DFT results

## tetragonal FeGaO4 [I4_1md]
HSE06 results
magnetization M: 0.0 Bohr magnetons per atom

## rhombohedral Mg3O6Y2 [R3m]
optPBE-vdW results
remark: doubtful
hole eff. mass (directional harmonic avg.): 2.244 m_e

## monoclinic C3H5AuClN [P2_1/m]
HSE06+BSE results
lowest direct exciton binding energy: 1.755 eV
spectral position of the lowest-energy bright exciton: 3.268 eV
n(589 nm) with excitonic effects: 1.886

## triclinic Ag5Sn2 [P-1]
PET-MAD-S 1.6 (machine-learned potential) results
heat of formation: 0.1 eV/atom

## trigonal Al6As3In2Sb5 [P3m1], under biaxial strain of -1.5% in the (0001) plane, other dimensions fixed
r2SCAN results
optical absorption threshold at 10 per micron: 2.566 eV
589 nm reflectivity: 33.30 %
real part of the complex refractive index at 589 nm: 3.720
k (589 nm): 0.177
real part of the complex refractive index at 193 nm: 1.101
k (193 nm): 2.420

## orthorhombic C2Cl4N3P [Cmcm], -3% strain along the [001] axis, no transverse cell relaxation
HSE06+D3 results
computed band-gap energy: 4.9 eV

## cubic CrGeMnV [F-43m]
PET-OMat-S (machine-learned potential) results
bulk modulus B: 165 GPa

## Ca4Zn2N2BiSb [I4/mmm]
r2SCAN results
lattice parameter a: 7.109 Å
lattice parameter c: 8.096 Å
density: 5.275 g/cm3
mean distance to the closest neighbouring atom: 2.460 Å

## tetragonal Cu6Si [P4/mmm]
LDA results
mean atomic volume: 12 Å³/atom

## orthorhombic CaZrO3 [Pnma], -0.8% uniaxial strain along [010]
GLLB-SC results
computed minimum direct band gap: 7.181 eV

## tetragonal Al4HfIr5 [P4/mmm]
PET-OMat-S (machine-learned potential) results
heat of formation: -1.0 eV/atom

## trigonal AlCu2FeO4 [P-3m1], biaxially strained by +2% in the (10-10) plane
r2SCAN results
maximum spin magnetic moment on a single atom: 4.062 μB

## orthorhombic red lead (Pb3O4) [Pbam]
HSE06 results
mean atomic volume: 17 Å³/atom
experiment: Pb3O4 (P42/mbc): volume = 18.20 Å³/atom (293 K, diffraction)

## monoclinic HfPd10V [C2/m]
PBEsol results
magnetization M: 0.1 Bohr magnetons per atom

## hexagonal LuN2V [P6_3/mmc]
PBEsol results
mean atomic volume: 10 Å³/atom

## Ni2CuSn [Fm-3m]
LDA results
mean atomic volume: 12 Å³/atom
experiment: volume = 13.05 Å³/atom (diffraction)

## rhombohedral zirconia (ZrO2) [R-3m]
HSE06+D3(BJ) results
computed minimum direct band gap: 5.727 eV
experiment: ZrO2 (monoclinic, P21/c): smallest direct gap = 5.3 eV (electron energy loss spectroscopy)

## tetragonal As2In3P [I-4m2]
PET-OMat-S (machine-learned potential) results
bulk modulus B: 51 GPa

## trigonal AlSbSn [P-3m1]
r2SCAN results
hole eff. mass (directional harmonic avg.): 0.185 m_e

## monoclinic pentavanadium octasulfide (V5S8) [C2/m], biaxially strained by +1.5% in the (100) plane
PBEsol+DMFT results
computed band-gap energy: 0.0 eV

## orthorhombic O5RaRhSr2 [Immm]
PET-MAD-S 1.6 (machine-learned potential) results
mean atomic volume: 15 Å³/atom

## pyrochlore yttrium zirconate, +3.6% strain along the [001] axis, no transverse cell relaxation
HSEsol results
computed minimum direct band gap: 4.394 eV

## monoclinic F34Fe7Pb7 [C2/m]
LDA+U results
remark: not the ground state
mean atomic volume: 13 Å³/atom
experiment: volume = 14.24 Å³/atom (diffraction)

## orthorhombic Co2FePd3 [Pmm2], ε_[001] = -1%, uniaxial
PBEsol results
mean atomic volume: 13 Å³/atom

## rhombohedral Ca3N3Si [R-3]
r2SCAN results
heat of formation: -1.3 eV/atom

## monoclinic CaFeOTe [P2_1/m], under biaxial strain of +2% in the (001) plane, other dimensions fixed
B3PW91 results
computed band-gap energy: 2.8 eV

## 1T-platinum disulfide, under biaxial strain of +3% in the (10-10) plane, other dimensions fixed
rVV10 results
strain-induced change in total energy: 13.38 meV per atom
average of the two in-plane principal stresses (tension taken as positive): 3.787 GPa

## orthorhombic GaRhSc [Pnma], constrained to the ScRhSi lattice
PBEsol+DMFT results
largest paramagnetic-state d-shell local moment at long times: 0.036 μB
maximum instantaneous local moment of a d shell: 1.175 μB
QP mass enhancement: 1.022

## tetragonal GeSi [I-4]
PET-OMAD-S (machine-learned potential) results
Hill-averaged shear modulus G_H: 45.43 GPa
E_Hill: 113.7 GPa
C11: 128.1 GPa
C12: 45.89 GPa
C13: 54.51 GPa
C33: 120.1 GPa

## NbNiPd [Pmmn]
r2SCAN results
lattice parameter a: 3.713 Å
lattice constant b: 8.210 Å
lattice parameter c: 5.632 Å
density: 9.981 g/cm3
mean distance to the closest neighbouring atom: 2.644 Å

## CClN [I4mm], at 3 GPa
vdW-DF3-opt1 results
computed minimum direct band gap: 4.240 eV

## orthorhombic strontium indate (SrIn2O4) [Ama2]
HSEsol results
computed band-gap energy: 2.7 eV
experiment: SrIn2O4 (tunnel structure, Pnma): band gap = 3.6 eV